Computed values

With PET-MAD-S 1.6 (machine-learned potential), we obtain for Sn3Si5 (R3m) a Hill shear modulus of 32.43 GPa, an E_VRH of 83.04 GPa, a c11 of 105.0 GPa, a c12 of 40.73 GPa, a c13 of 36.38 GPa and a c33 of 131.9 GPa.
Calculations on Mg4RhAg (P4/mmm) with PET-OMAD-S (machine-learned potential) yield a Hill shear modulus of 34.36 GPa, an E_VRH of 87.00 GPa, a c11 of 103.2 GPa, a c12 of 57.83 GPa, a c13 of 51.03 GPa and a c33 of 61.38 GPa.
Calculations on Ba2IrPdO6 (Fm-3m) with PBEsol (remark: not the ground state; doubtful) yield a Hill shear modulus of 44.88 GPa, an E_VRH of 121.4 GPa, a c11 of 179.1 GPa, a c12 of 116.4 GPa, a c44 of 57.11 GPa and a ν_H of 0.353.
With PET-OMat-S (machine-learned potential), we obtain for Cu2Ni2AgAuIn4 (Cm) a Hill shear modulus of 27.09 GPa, an E_VRH of 73.68 GPa, a highest zone-center phonon frequency of the computed cell of 218.8 cm⁻¹, an E_mix (ref. CuNiAgIn2 and CuNiAuIn2, both P3m1) of 0.549 meV atom⁻¹, a ν_H of 0.360 and a v_L (polycrystal) of 3.652 km s⁻¹.
With SevenNet-l3i5 (machine-learned potential), we obtain for Cu2HgSnS2Se2 (C2) a Hill shear modulus of 16.40 GPa, an E_VRH of 44.93 GPa, a ν_H of 0.370, a v_L (polycrystal) of 3.679 km s⁻¹, a polycrystalline shear wave velocity of 1.672 km s⁻¹ and an elastic Debye temperature θ_D of 195.5 K.
Calculations on BaAlGaO4 (P1) with PBEsol yield a Hill shear modulus of 36.61 GPa, an E_VRH of 95.02 GPa, a highest zone-center phonon frequency of the computed cell of 852.9 cm⁻¹, a ν_H of 0.298, a v_L (polycrystal) of 5.231 km s⁻¹ and a polycrystalline shear wave velocity of 2.807 km s⁻¹.
With PET-OMat-S (machine-learned potential), we obtain for NaLi2Bi (R3m) a Hill shear modulus of 11.51 GPa, an E_VRH of 27.58 GPa, a c11 of 53.73 GPa, a c12 of 10.05 GPa, a c13 of 2.08 GPa and a c33 of 19.83 GPa.
With MACE-MPA-0 (machine-learned potential), we obtain for Ti4CN3 (P2/m) a Hill shear modulus of 178.4 GPa, an E_VRH of 438.9 GPa, a ν_H of 0.230, a v_L (polycrystal) of 9.785 km s⁻¹, a polycrystalline shear wave velocity of 5.791 km s⁻¹ and an elastic Debye temperature θ_D of 899.2 K.
With PBEsol, we obtain for K2Mg3GeP4 (C222) a Hill shear modulus of 13.25 GPa, an E_VRH of 33.95 GPa, a highest zone-center phonon frequency of the computed cell of 375.7 cm⁻¹, a ν_H of 0.281, a v_L (polycrystal) of 4.263 km s⁻¹ and a polycrystalline shear wave velocity of 2.351 km s⁻¹.
Calculations on Zn2SnS4 (I-42m) with PET-OMat-S (machine-learned potential) yield a Hill shear modulus of 22.01 GPa, an E_VRH of 54.66 GPa, a c11 of 50.93 GPa, a c12 of 23.17 GPa, a c13 of 28.29 GPa and a c33 of 57.72 GPa.
Calculations on Pb3GeO8 (R-3) with PET-OMat-S (machine-learned potential) yield a Hill shear modulus of 62.63 GPa, an E_VRH of 163.5 GPa, a c11 of 240.7 GPa, a c12 of 109.0 GPa, a c13 of 74.43 GPa and a c33 of 261.1 GPa.
With SevenNet-0 (machine-learned potential), we obtain for Ba2MgS2Cl2 (I4/mmm) a Hill shear modulus of 10.17 GPa, an E_VRH of 27.84 GPa, a c11 of 62.21 GPa, a c12 of 26.13 GPa, a c13 of 20.63 GPa and a c33 of 60.28 GPa.
Calculations on Ta2MoWC3 (R3m) with PET-OMat-S (machine-learned potential) yield a Hill shear modulus of 83.72 GPa, an E_VRH of 228.5 GPa, a c11 of 455.8 GPa, a c12 of 163.7 GPa, a c13 of 216.7 GPa and a c33 of 427.3 GPa.
Calculations on Y2AuPd (Fm-3m) with PET-MAD-S 1.6 (machine-learned potential) yield a Hill shear modulus of 29.90 GPa, an E_VRH of 80.00 GPa, a c11 of 122.4 GPa, a c12 of 62.10 GPa, a c44 of 29.73 GPa and a ν_H of 0.338.
With SevenNet-l3i5+D3(BJ) (machine-learned potential), we obtain for Lu3ScC2Cl4 (Pm) a Hill shear modulus of 21.09 GPa, an E_VRH of 53.61 GPa, a highest zone-center phonon frequency of the computed cell of 562.4 cm⁻¹, an E_mix (ref. Lu2CCl2 and Sc2CCl2, both R-3m) of 0.008 meV atom⁻¹ and a ν_H of 0.271.
Calculations on LiMgPdSn-type CrFeCoGe with PET-OMat-S (machine-learned potential) yield a Hill shear modulus of 77.68 GPa, an E_VRH of 207.2 GPa, a c11 of 262.5 GPa, a c12 of 180.0 GPa, a c44 of 118.5 GPa and a ν_H of 0.334.
Calculations on TiCrRu2Ir4 (P4/mmm) with PET-OMat-S (machine-learned potential) yield a Hill shear modulus of 168.7 GPa, an E_VRH of 420.2 GPa, a c11 of 541.5 GPa, a c12 of 82.58 GPa, a c13 of 199.2 GPa and a c33 of 428.7 GPa.
With PET-MAD-S 1.6 (machine-learned potential), we obtain for In5GaP6 (P31m) a Hill shear modulus of 33.84 GPa, an E_VRH of 86.89 GPa, a c11 of 115.2 GPa, a c12 of 48.77 GPa, a c13 of 34.49 GPa and a c33 of 137.4 GPa.
In experiments on RbI (Fm-3m), the shear modulus is 5.02 GPa (rock salt, 300 K, Hill average of measured single-crystal constants, ultrasonic pulse), the Young's modulus is 13.04 GPa (NaCl structure, polycrystal, 298 K, Voigt-Reuss-Hill average of single-crystal constants, from single-crystal elastic constants), the C11 is 25.6 GPa (rock-salt, single crystal, 300 K), the C12 is 3.82 GPa (cubic, single crystal, 300 K), the C44 is 2.79 GPa (cubic, single crystal, 260 K) and the Poisson's ratio is 0.309 (298.15 K). With PBEsol, we obtain for NaCl-type rubidium iodide a Hill shear modulus of 5.26 GPa, an E_VRH of 13.62 GPa, a c11 of 27.36 GPa, a c12 of 2.91 GPa, a c44 of 2.75 GPa and a ν_H of 0.295.
Calculations on Al4NP2As (Pmm2) with PBEsol yield a Hill shear modulus of 49.18 GPa, an E_VRH of 126.3 GPa, a ν_H of 0.284, a Vickers hardness (empirical model) of 7.426 GPa and a v_L (polycrystal) of 7.357 km s⁻¹.
Calculations on MgY2Cd (P4mm) with PET-OMat-S (machine-learned potential) yield a Hill shear modulus of 21.76 GPa, an E_VRH of 55.30 GPa, a c11 of 58.26 GPa, a c12 of 23.69 GPa, a c13 of 35.41 GPa and a c33 of 58.91 GPa.
With PET-OMat-S (machine-learned potential), we obtain for CrFe4Pt (F-43m) a Hill shear modulus of 91.66 GPa, an E_VRH of 227.3 GPa, a c11 of 253.0 GPa, a c12 of 92.15 GPa, a c44 of 100.0 GPa and a ν_H of 0.240.
With PBEsol, we obtain for Na4Zn (I4/mmm) a Hill shear modulus of 3.63 GPa, an E_VRH of 9.73 GPa, a c11 of 12.27 GPa, a c12 of 9.02 GPa, a c13 of 9.44 GPa and a c33 of 12.22 GPa.
Calculations on YScPd2Ga2 (P-3m1) with PET-OMAD-S (machine-learned potential) yield a Hill shear modulus of 33.78 GPa, an E_VRH of 90.90 GPa, a c11 of 190.3 GPa, a c12 of 108.5 GPa, a c13 of 63.12 GPa and a c33 of 102.5 GPa.